Benchmark for CsNiCl3 (P63/mmc)

C13. Experiment gives 10 GPa (295 K, ultrasonic phase comparison). Calculations give 5.91 GPa with DFT-PBE, 8.5 GPa with r2SCAN+U+rVV10, 6.64 GPa with PET-OMat-S (machine-learned potential) and 9.27 GPa with r2SCAN+rVV10.

Band gap. In the lab it is 3.51 eV (optical gap, powder, diffuse reflectance). Calculations give 2.21 eV with rSCAN, 3.66 eV with r2SCANh, 3.41 eV with r2SCAN+U+rVV10, 4.47 eV with hybrid DFT (HSE06), 3.41 eV with PBE+U, 3.45 eV with r2SCAN+U, 0.93 eV with vdW-DF-cx, 2.28 eV with r2SCAN+rVV10, 2.27 eV with DFT (r2SCAN), 1.27 eV with DFT-PBE, 1.17 eV with vdW-DF2, 3.03 eV with rev-vdW-DF2+U, 0.87 eV with DFT-PBEsol and 0.70 eV with DFT (LDA).

Volume. In the lab it is 25.93 Å³/atom (100 K, diffraction). Calculations give 28.26 Å³/atom with MACE-MPA-0 (machine-learned potential), 25.42 Å³/atom with DFT-PBEsol, 27.07 Å³/atom with r2SCAN+U, 25.66 Å³/atom with PBEsol+U, 26.88 Å³/atom with DFT (r2SCAN), 25.92 Å³/atom with r2SCAN+U+rVV10, 27.74 Å³/atom with PET-OMat-S (machine-learned potential), 25.56 Å³/atom with vdW-DF-cx, 27.92 Å³/atom with hybrid DFT (HSE06), 25.71 Å³/atom with r2SCAN+rVV10, 26.76 Å³/atom with MACE-MPA-0+D3(BJ) (machine-learned potential) and 28.23 Å³/atom with DFT-PBE.